First-principles data

We ran HSE06 on Ga16Ag15TlSe24S8 in P1 and found that its cell volume per atom is 24.5 Å³/atom.

We ran HSE06 on AlSe in R3m and found that its cell volume per atom is 28.0 Å³/atom.

We ran r2SCAN on Rh2YGe2 in I4/mmm and found that its cell volume per atom is 17.4 Å³/atom. Experimentally, it has a volume of 17.18 Å³/atom (diffraction).

We ran HSEsol on MoV7Sr16O32 in C2/m and found that its cell volume per atom is 12.9 Å³/atom.

We ran HSE06 on Mg2AsN3 in Cmc2_1 and found that its cell volume per atom is 11.9 Å³/atom.

We ran PBEsol on W2Si in Fddd and found that its cell volume per atom is 14.3 Å³/atom.

We ran r2SCAN on CoBaN in Pnma and found that its cell volume per atom is 20.7 Å³/atom.

When Al2CaP2 in P6_3/mmc is calculated with HSE06, the cell volume per atom is 21.3 Å³/atom.